First-principles data

La$_2$Ir$_3$Si$_5$ (Ibam) by DFT (r2SCAN) => magnetic moment 0.0 μB/atom
FeRuO$_4$ (Cmmm) by PET-OMat, quasi-harmonic to first order (on a structure that the potential relaxed and DFT didn't) => α$_L$ (directional avg., 300 K, ML potential) 6.3 ppm/°C, mean linear thermal expansion coefficient from 300 to 1000 K predicted by a machine-learning potential 7.9 ppm/°C, mean Grüneisen constant at 300 K using a machine-learned force field 1.14, linear thermal expansion coefficient along the a axis at 300 K from a machine-learning potential 16.3 ppm/°C, linear thermal expansion coefficient along the b axis at 300 K from a machine-learned potential 6.7 ppm/°C, α$_c$ (300 K, MLIP) -3.9 ppm/°C
MnO (Pbca) by r2SCAN+U => magnetic moment 0.0 μB/atom
LiFeCr$_2$O$_8$ (P$\bar{4}$) by DFT (r2SCAN) => max. atomic moment 3.60 μB, magnetisation μ$_{0M}$ 0.00 T, energy by which FM order is favored over the best competing order -21 meV per magnetic atom
RbLiMnI4 (I-4) by r2SCAN+U => calculated E$_g$ (direct) 4.20 eV
KTlSeO$_3$ (P6$_3$) by DFT (r2SCAN) => volume 20 Å³ per atom
Tl$_2$PbOF$_2$ (P4/nmm) by r2SCAN+rVV10 => volume 21 Å³ per atom
KB$_2$C (I4/mmm) by DFT (r2SCAN) => volume 14 Å³ per atom
Na$_3$Tl(PO$_4$)$_2$ (C2/m) by DD-r2SCANH with spin-orbit coupling => calculated VBM–CBM gap 5.5 eV
TlBCl$_4$ (P$\bar{4}$2$_1$c) by hybrid DFT (HSE06) => calculated VBM–CBM gap 5.8 eV
RbAuTe (Pmma) by r2SCAN+rVV10 => volume 36 Å³ per atom; vs experimental value: volume = 36.20 Å³/atom (diffraction)
Sr$_2$PtH$_2$ (I4/mmm) by hybrid DFT (HSE06) => calculated E$_g$ (direct) 1.58 eV
Li2Mn5F12 (C2/m) by DFT (PBE) => max. atomic moment 4.21 μB, magnetisation μ$_{0M}$ 0.70 T, energy by which FM order is favored over the best competing order -28 meV per magnetic atom
NaLi$_2$Fe$_3$O$_6$ (C2/m) by DFT (r2SCAN) => calculated VBM–CBM gap 1.3 eV
RbLiTe (P6$_3$/mmc) by DFT (r2SCAN) => calculated VBM–CBM gap 2.6 eV
Cr$_2$Ru$_2$C (P$\bar{3}$m1) by DFT (r2SCAN) => volume 11 Å³ per atom
NO$_2$Br (Pnma) by r2SCAN+rVV10 => volume 18 Å³ per atom
Cu(OH)Cl (P2$_1$/c) by hybrid DFT (HSE06) => calculated VBM–CBM gap 3.3 eV; vs experimental value: optical gap = 2.4 eV (roughly, taking the absorption edge as indirect, at room temperature, by optical absorption, on a powder)
Cs2ThO3 (P63/mcm) by DFT (r2SCAN) => density 6.43 g/cm³, formation energy ΔE$_{cp}$ relative to the most competing phases 111 meV/atom, atomisation energy per atom 5.22 eV/atom; vs experimental value: Cs2ThO3 (cubic): density = 6.349 g/cm³ (theoretical (X-ray) density)
Eu$_2$(BO$_3$)Cl (P$\bar{3}$m1) by DFT (PBE) => density 5.47 g/cm³, formation energy ΔE$_{cp}$ relative to the most competing phases 28 meV/atom, atomisation energy per atom 5.71 eV/atom, total density of states (TDOS) at E$_F$ 0.08 per eV per atom
K$_2$NaAlAs$_2$ (Ibam) by HSEsol => calculated VBM–CBM gap 1.9 eV
RbCoGe$_2$O$_6$ (P6$_3$/mcm), spin-restricted by r2SCAN+rVV10 => formation energy per atom -1.8 eV/atom
CdInO$_2$Cl (P$\bar{3}$m1) by rev-vdW-DF2 => volume 18 Å³ per atom
Ba$_2$FeSbO$_6$ (P$\bar{3}$m1) by DFT (r2SCAN) => formation energy per atom -2.4 eV/atom
Ca$_2$LaPb (P4/mmm) by DFT (r2SCAN) => volume 33 Å³ per atom
cubic perovskite AgMgF$_3$ by hybrid DFT (HSE06) => calculated E$_g$ (direct) 4.95 eV
Mn2GeO6 (P-31m) by DFT (r2SCAN) => max. atomic moment 2.39 μB, magnetisation μ$_{0M}$ 0.00 T, energy by which FM order is favored over the best competing order -25 meV per magnetic atom
EuMoO4Cl (P-1) by DFT (r2SCAN) => density 4.52 g/cm³, formation energy ΔE$_{cp}$ relative to the most competing phases -29 meV/atom, atomisation energy per atom 5.42 eV/atom
Cd$_3$Cr$_2$O$_6$ (C2/m) by r2SCAN+U => volume 12 Å³ per atom
FeCr$_3$S$_6$ (P$\bar{1}$) by DFT (r2SCAN) => density 3.69 g/cm³, formation energy ΔE$_{cp}$ relative to the most competing phases 25 meV/atom, atomisation energy per atom 4.19 eV/atom
PtAl (P63/mmc) by DFT (PBE) => magnetic moment 0.0 μB/atom
V$_2$Te$_2$O$_7$F$_2$ (P$\bar{1}$) by r2SCAN+rVV10 => density 5.10 g/cm³, formation energy ΔE$_{cp}$ relative to the most competing phases 12 meV/atom, atomisation energy per atom 4.89 eV/atom